formula; symmetry; case; functional; remark; result; experiment
RhNb; P2_1/m; (010) facet, 13.6 Å thin film; HSE03; -; E_vac − EF 4.49 eV; -
SnNb2Te6; C2/m; -; DFT-LDA; -; volume 27.5 Å3/atom; -
Ni2AsSe2; P6_3/mmc; -; DFT-LDA; doubtful: it includes the strain energy of another functional's geometry; E_form -0.27 eV/atom; -
Rh3V; P6_3/mmc; -; r2SCAN meta-GGA; -; volume 13.4 Å3/atom; Rh3V (Pm-3m): volume 13.55 Å³/atom (diffraction)
copper molybdate-III; -; (001) facet, 17.4 Å thin film; DFT-LDA; "not the ground state; doubtful: the run may have ended in a false, metastable or unconverged electronic or spin state"; E_vac − EF 7.12 eV; -
AuO; I4_1/a; (110) facet, 7.2 Å thin film; WC; doubtful: it includes the strain energy of another functional's geometry; E_surf 1.07 J/m^2; -
IrBi2; C2/m; (001) surface, 11.4 Å film; vdW-DF; -; E_vac − EF 3.82 eV; -
Fe2PtPdNi2; P4/mmm; (110) surface, 5.6 Å film; PBEsol+DMFT; -; "largest paramagnetic-state d-shell local moment at long times 2.881 μB; largest instantaneous d-shell magnetic moment 2.987 μB"; -
Pd6Ba2BAs; R-3m; F dopant on a B site, sublattice concentration 1/4; HSE06 hybrid DFT; -; D(E) averaged from about 0.4 eV below to about 0.4 eV above EF 0.364 states/eV per atom; -
MoTi4; P2_1/m; (010) facet, 8.7 Å thin film; r2SCAN meta-GGA; -; E_vac − EF 4.21 eV; -
Ni3Si4; C2/m; (010) facet, 3.6 Å thin film; DFT-LDA; doubtful: it includes the strain energy of another functional's geometry; E_surf 1.82 J/m^2; -
InFeHf2; P4/mmm; (110) facet, 10.7 Å thin film; DFT (PBEsol); -; computed bandgap energy 0.00 eV; -
ordered Cd2Se0.5S0.5Po; I-4; -; HSE06 hybrid DFT; -; volume 32.4 Å3/atom; -
Mg4N2HF; Imma; -; HSE06 hybrid DFT; doubtful: the cell and its end members may not have kept one structure; alloy formation enthalpy from the Fd-3m parent compounds Mg2NF and Mg2NH 4.373 meV per atom; -
W3TiN4; Imm2; neutral W monovacancy (site 1 of 2), vs. pure elements, 32 atoms/cell; DFT (PBEsol); -; E_f -0.33 eV; -
ordered In0.875Ga0.125Sb; Pmm2; neutral Ga-on-Sb antisite (site 2 of 6), 32-site supercell; r2SCAN meta-GGA; -; "mean radial shift ⟨Δr⟩ of the defect's first neighbours (negative if inward) -0.143 Å; largest atomic shift in the host crystal 0.148 Å"; -
Hf3Ge2; P4/mbm; Ca dopant on a Hf site (4-fold site), sublattice concentration 1/18; rMS-RPBEl; doubtful: it includes the strain energy of another functional's geometry; ΔE_sub 1.92 eV; -
Ga3AlN4; Pmm2; Si substituting for N (next to 1 Al and 3 Ga), 1 in 16; MACE-MPA-0+D3(BJ) (machine-learned potential); -; ΔE_sub 5.24 eV; -
Pb5Se2Te3; I4/mmm; (100) surface, 6.7 Å film; r2SCAN meta-GGA; -; E_vac − EF 4.26 eV; -
β-gallium selenide; P6_3/mmc; Bi dopant on a Se site, sublattice concentration 1/16; optB86b-vdW; doubtful; "total spin moment per cell 0.374 μB; maximum atom-resolved spin moment 0.131 μB"; -
Mg4Sn3; Immm; (100) surface, 8.1 Å film; r2SCAN meta-GGA; -; "mean nearest-neighbour distance 3.018 Å; separation of the film's two opposite outermost atomic planes 6.537 Å; shortest interatomic contact 2.944 Å"; -
SnSr2S3; C2/c; (001) facet, 11.9 Å thin film; HSE06 hybrid DFT; -; computed bandgap energy 2.64 eV; -
ordered Ga0.4Al0.6P; C2; (100) facet, 12.9 Å thin film; TASK; -; ionization potential 5.30 eV; -
Ag2SbS3; Imm2; (100) facet, 9.2 Å thin film; r2SCAN meta-GGA; -; electron affinity χ 4.48 eV; -